Formula, Symmetry, System, lab value, Method, Result
SnSSe, No. 5, "neutral Sn vacancy defect, supercell of 36 atoms", "SnSSe (alloy, P-3m1): band gap = 1.59 eV (nanostructure, diffuse reflectance)", r2SCAN, calculated widest DOS gap near the Fermi level EF 1.564 eV; calculated energy gap between occupied and unoccupied states 1.564 eV
ordered Hf0.25Ti0.75Se2, No. 164, -, -, LAK, density of states within about 0.4 eV of the Fermi energy 0.205 states/eV per atom